Simulation summary

* BiSb₂Y₃ [Immm], spin-orbit: if heavy: Ziman's formula (on r²SCAN's electron-phonon coupling, with PBEsol's spin-orbit correction) phonon-limited TCR at 300 K (r2SCAN, including any SOC correction) 0.356 % per K
* CaGeSc [Pnma]: DFT-r2SCAN net magnetic moment μ 0.33 Bohr magnetons per atom
* Mg2Ni2Al2O9 [P-3c1], temperature: 300: DFT-r2SCAN maximum directional lattice thermal conductivity at 300 K from the Boltzmann transport equation with r2SCAN 19.41 W/m·K, isotopically pure average lattice thermal conductivity at 300 K (r2SCAN, BTE) 17.53 W/m·K, four-phonon contribution to the total scattering rate of heat-carrying phonons at 300 K (BTE, r2SCAN) 2.3 %, phonon MFP at 50% of cumulative κL at 300 K from the Boltzmann transport equation with r2SCAN 58.5 nm, lattice thermal conductivity along the a axis at 300 K from the Boltzmann transport equation with r2SCAN 15.89 W/m·K, phonon thermal conductivity along b at 300 K from r²SCAN Boltzmann transport calculations 15.89 W/m·K
* GeO₈ThZr₂ [P4̄2₁c], temperature: 300: Boltzmann equation in PET-MAD, on a structure that the potential relaxed and DFT didn't MLIP-BTE ⟨κ_lat⟩ at 300 K 3.94 W/m·K, MLIP-BTE lattice thermal conductivity κL in the best-conducting direction at 300 K 4.79 W/m·K, Boltzmann-transport lattice thermal conductivity κl along the poorest-conducting direction at 300 K from a machine-learned force field 2.22 W/m·K, ratio of largest to smallest principal lattice thermal conductivity at 300 K from the phonon Boltzmann equation with a machine-learnt potential 2.16, direction-averaged LTC in the isotopically pure limit at 300 K (MLP-based phonon BTE) 3.95 W/m·K, mean ratio of phonon linewidth to phonon frequency at 300 K from the Boltzmann equation with MLIP force constants 1.84 %
* Fe₃Ni [P4/mmm]: DFT-r2SCAN net magnetic moment μ 2.32 Bohr magnetons per atom
* Cu₃Mg₂Zn [P6₃/mmc]: r²SCAN, from the optical spectrum conduction-electron plasma energy 5.97 eV
* wurtsalt N₂ZnZr, temperature: 300, grain: 20: DFT-r2SCAN c-axis lattice thermal conductivity at 300 K from the Boltzmann transport equation with r2SCAN 7.02 W/m·K
* BGaO₃ [Cmcm]: DFT-r2SCAN net magnetic moment μ 0.00 Bohr magnetons per atom
* delafossite AgFeO2 [R-3m], temperature: 300, grain: 50: r²SCAN+U Γ_4ph/Γ_total of heat-carrying phonons at 300 K (r2SCAN+U, BTE) 17.1 %, mean free path at which the normalized cumulative κph reaches 0.5 at 300 K in r²SCAN+U BTE calculations 48.9 nm, κL/κL,bulk for 50 nm grains at 300 K (r2SCAN+U) 52 %
* BLu [P6/mmm]: r²SCAN+rVV10 E_f -0.49 eV per atom
* Cs₂PbTe₄(100) [Pnma]: r²SCAN+rVV10 E_vac − E_VBM 4.05 eV
* Ca4Zn2Te3 [P-3m1], start: r²SCAN: G₀W₀@r²SCAN G0W0 electron lifetime at 2 eV 6.8 fs, inelastic mean free path of electrons at 2 eV from one-shot GW 3.0 nm, quasihole lifetime at 2 eV from one-shot GW 10.3 fs, hole λ_inel (2 eV, G₀W₀) 3.3 nm, inelastic mean free path of electrons at 5 eV from one-shot GW 0.8 nm
* MnS₂Zn [P4̄m2]: DFT-HSE06 computed band gap Eg 3.56 eV
* SbScSe₃ [R3m]: DFT-HSE06 min[E_CB2(k) − E_CB1(k)] for k near the CBM (HSE06, up to 5 eV) 0.50 eV, limited electron density-of-states effective mass (HSE06) 0.68 m0
* BaK₃Si₈ [P6/mmm]: DFT-r2SCAN net magnetic moment μ 0.00 Bohr magnetons per atom
* Ag₆Ge₆P₁₂PbSi₂Sn [Cm], pair: Ge Sn: a learned potential, in random cells that it relaxed and DFT didn't ordering energy from a machine-learning potential, with cells relaxed by the potential rather than by DFT 9 meV per atom
* Dy9S8F11 [Imm2], (010) surface, another cut: r²SCAN+rVV10 surface formation energy 0.71 J m-2
* B₁₂N₂O₁₅ [R32]: DFT-HSE06 computed Eg (direct) 6.76 eV, crystallographic density Dx 1.60 g/cm^3, energy above the convex hull of competing phases 37 meV per atom
* Ag₂CdGeTe₄ [Pc]: DFT-r2SCAN E_f -0.22 eV per atom
* K₂PtS₂ [Immm]: r²SCAN+rVV10 cell volume per atom 23.6 Å3/atom; vs experiment: volume = 23.82 Å³/atom (diffraction)
* CrLiO₂ [Fd3̄m], temperature: 300, grain: 20: Boltzmann equation in r²SCAN+U mean relative phonon linewidth at 300 K (BTE, r2SCAN+U) 1.64 %
* Au₃Cs(011̄8) [R3̄m]: r²SCAN+rVV10 surface formation energy 0.56 J m-2
* HLuO [Pnma]: DFT-r2SCAN net magnetic moment μ 0.00 Bohr magnetons per atom
* O₇SnTi₃ [P2₁/m]: r²SCANh (remark: without LO-TO splitting) highest phonon wavenumber at q = 0 (without LO–TO splitting) 856 cm^-1
* SSeSn₂ [Pmc2₁]: DFT-HSE06 net magnetic moment μ 0.00 Bohr magnetons per atom
* Li₅Tl₂ [R3̄m]: DFT-r2SCAN intermediate-to-maximum principal plasma frequency ratio 0.98, α_sol (flat surface) 30 %, visible light transmittance of a film 10 nm thick 51 %, plasmonic figure of merit −ε′/ε″ at 800 nm 1.62, reflectivity at 800 nm 79 %, reflectivity difference ΔR between polarisations at λ = 800 nm 5 points
* AsP [Pnma]: DFT-HSE06 computed band gap Eg 0.61 eV; vs experiment: AsP (alloy, Cmce): band gap = 0.23 eV (FTIR absorption)
* C₆Li [P6/mmm], spin-orbit: if heavy: phonons alone in r²SCAN, at 300 K ρph(300 K) 3.26 μΩ·cm, electron MFP at 300 K (r²SCAN, incl. SOC correction if any) 40.3 nm; vs experiment: resistivity = 55.6 μΩ cm (along c, conductivity, first-stage graphite intercalation compound)
* Ag₃Au₂Rb [P6/mmm]: phonons alone in PBEsol, at 300 K electron λ_mfp(300 K) 23.4 nm
* MnBe3 [P63/mmc]: DFT-r2SCAN E_f -0.10 eV per atom
* CaCu₂O₄ [I4₁/a], temperature: 300: Boltzmann equation in PET-MAD, on a structure that the potential relaxed and DFT didn't MLIP-BTE ⟨κ_lat⟩ at 300 K 13.79 W/m·K, MLIP-BTE lattice thermal conductivity κL in the best-conducting direction at 300 K 15.51 W/m·K, Boltzmann-transport lattice thermal conductivity κl along the poorest-conducting direction at 300 K from a machine-learned force field 12.93 W/m·K, ratio of largest to smallest principal lattice thermal conductivity at 300 K from the phonon Boltzmann equation with a machine-learnt potential 1.20, direction-averaged LTC in the isotopically pure limit at 300 K (MLP-based phonon BTE) 13.95 W/m·K, mean ratio of phonon linewidth to phonon frequency at 300 K from the Boltzmann equation with MLIP force constants 1.12 %
* I₃Zr [Pmmn]: DFT-HSE06 computed band gap Eg 0.81 eV